DFT results

Calculations on SnSi4C (space group Imm2) (at 8 GPa) with r2SCAN+SOC yield a mean atomic volume of 17.2 Å^3/atom.

With r2SCAN+SOC, we obtain for La2Sc4In3Ga3 (space group I4/mmm) a mean atomic volume of 23.2 Å^3/atom.

Calculations on W4Mo (space group Fmmm) (+2.4% uniaxial strain along [010]) with r²SCAN yield a mean atomic volume of 16.0 Å^3/atom.

Calculations on Al3PAsSb (space group C2221) with PET-OMAD-S (machine-learned potential) yield a mean atomic volume of 23.8 Å^3/atom.

With MS1, we obtain for Ga3CuP2Se2 (space group P-4m2) a mean atomic volume of 21.2 Å^3/atom.

With r2SCAN+D4, we obtain for BSi2As (space group I-42d) (at 1.5 GPa) a mean atomic volume of 15.9 Å^3/atom.

Calculations on Al5InAsSb5 (space group P3m1) with PBEsol yield a mean atomic volume of 29.0 Å^3/atom.

Calculations on Pd3AgTa2 (space group Pm) with PBEsol yield a mean atomic volume of 15.6 Å^3/atom.

With PET-OMat-S (machine-learned potential), we obtain for mercuric molybdate (space group C2/c) a mean atomic volume of 14.8 Å^3/atom. When HgMoO4 (C2/c) is measured, the volume is 13.58 Å³/atom (diffraction).

With PBEsol, we obtain for HfZr5N6 (space group P4/mmm) a mean atomic volume of 11.7 Å^3/atom.

With HSE06, we obtain for SnZrSr2O6 (space group Pm) a mean atomic volume of 18.5 Å^3/atom.

Calculations on VNb5 (space group C2/m) with r²SCAN yield a mean atomic volume of 17.3 Å^3/atom.